formula	symmetry	theory	result	experiment
tetragonal Mn8Al9Si7	P4mm, tetragonal	r²SCAN	theoretical density 5.04 g/cm³; energy above the convex hull of competing phases 20 meV/atom; cohesive energy 4.08 eV atom⁻¹; density of states at the Fermi energy 0.08 per eV per atom	-
tetragonal BaAg2Hg2O4	P4/nbm, tetragonal	r²SCAN+rVV10	magnetic moment 0.0 μB/atom	-
hexagonal LaCoC	P6_3/mmc, hexagonal	r²SCAN	theoretical band gap 0.6 eV	-
monoclinic potassium yttrium carbonate (KY(CO3)2)	C2/c, monoclinic	r²SCAN	average volume per atom 13 A^3/atom	-
inverse Heusler Fe2CoSi	F-43m	GGA-PBE	magnetic moment 1.2 μB/atom	saturation moment per atom = 1.3 μB (polycrystal, 1.8 K, SQUID magnetometry)
monoclinic CoMnF6	C2, monoclinic	r²SCAN+U	magnetic moment 0.0 μB/atom	-
monoclinic sodium hexafluoroniobate(V) (NaNbF6)	C2/m, monoclinic	r²SCAN+U	theoretical density 2.72 g/cm³	-
monoclinic FeO(SO4)	C2/c, monoclinic	r²SCAN	largest local moment 2.97 μ_B; saturation magnetisation μ_0M_s 0.00 T; FM stabilisation energy against the most favourable competing order -53 meV per magnetic atom	-
monoclinic CaSnBr4	P2_1/m, monoclinic	r²SCAN+rVV10	average volume per atom 29 A^3/atom	-
orthorhombic bismuth vanadium tetraoxide (BiVO4)	Cmc2_1, orthorhombic	GGA-PBE	magnetic moment 0.0 μB/atom	-
rhombohedral SrReN3	R3m, rhombohedral	r²SCAN	magnetic moment 0.0 μB/atom	-
orthorhombic YReSi(101) surface	Pnma, orthorhombic	r²SCAN	specific surface energy 1.5 J/m2	-